Within r2SCAN, MgRh2Se4 (space group Fd-3m) is found to have a nearest neighbours (Rh–Se) of 2.50 Å and a nearest neighbours (Mg–Se) of 2.58 Å.
Ag2AuI4 (space group P-42m) was studied in r2SCAN+rVV10, where its calculated band gap with spin-orbit coupling equals 0.00 eV.
GePSr (space group P4/nmm) was studied in r2SCAN+rVV10, where its width of hyperbolic range equals 0.70 eV and its mean interband ε2 from 800 to 2500 nm equals 1.1.
Within r2SCAN, SrMg11 (space group I41/amd) is found to have an interband ε2 (3 eV) of 3.5 and an interband ε2 (5 eV) of 0.86.
HfNi15 (space group P4/mmm) was studied in r2SCAN, where its energy of formation equals -0.08 eV per atom.
C10H12N2 (space group Cc) was studied in r2SCAN+rVV10, where its mean electron mass equals 5.50 electron masses.
Within HSE06, CrO3Tb (space group Pnma) (remark: 4f moments left out) is found to have a sizes of the largest moments within atomic spheres (Cr) of 2.41 μB. When it is measured, the ordered moment is 2.85 μB (for Cr, neutron diffraction).
Within r2SCAN, Y2Pt9Ge (space group P4/mmm) is found to have a plasma frequency of 3.21 eV, a rms Fermi velocity of 3.55 ×10⁵ m/s, a resistivity times mean free path of 19.9 ×10⁻¹⁶ Ω m², a lowest plasma frequency of 2.73 eV, a highest plasma frequency of 3.43 eV and a resistivity times mean free path along best axis of 17.5 ×10⁻¹⁶ Ω m².
Within r2SCAN, CrCo4Ni (space group P4/mmm) is found to have a mean Bader charge (Cr) of 0.44 e, a mean Bader charge (Co) of -0.08 e and a mean Bader charge (Ni) of -0.14 e.
Mg4Rh5Ge (space group P4/mmm) was studied in r2SCAN, where its nearest neighbours (Rh–Ge) equals 2.57 Å and its nearest neighbours (Mg–Rh) equals 2.64 Å.
BaMgGeSe4 (space group P21/m) was studied in r2SCAN+rVV10, where its mean electron mass equals 0.70 electron masses.
Fe5Pt4 (space group I4/mmm) was studied in r2SCAN, where its magnetisation equals 1.59 T and its spin polarisation at Fermi level equals -55 %.
LaRh3Sb2 (space group C2/m) was studied in r2SCAN, where its electrons per atom (filled shells, La 5d) equals 2.2, its band centre from the Fermi level (filled shells, La 5d) equals -2.69 eV, its electrons per atom (filled shells, La 4f) equals 0.2, its band centre from the Fermi level (filled shells, La 4f) equals -1.82 eV, its electrons per atom (filled shells, Rh 4d) equals 8.4 and its band centre from the Fermi level (filled shells, Rh 4d) equals -2.45 eV.
MnNbTe3Tl (space group P21/m) was studied in r2SCAN+rVV10, where its sizes of spin moments (with spin-orbit coupling, Mn) equals 3.88 μB and its sizes of spin moments (with spin-orbit coupling, Nb) equals 1.05 μB.
Within HSE06, B2BaF8 (space group R-3m) is found to have a calculated band gap of 10.99 eV.
Zr8Co2Rh (space group C2/m) was studied in r2SCAN, where its nearest neighbours (Zr–Co) equals 2.38 Å and its nearest neighbours (Zr–Rh) equals 2.75 Å.